Calculated properties

According to DFT (LDA), B1 silver chloride (+2% isotropic strain within the (001) plane) (remark: without LO-TO splitting) has a highest optical phonon frequency at Γ of 164 cm⁻¹. When unstrained AgCl (Fm-3m) is measured, the highest zone-centre phonon is 119 cm⁻¹ (25 K, far-infrared reflection).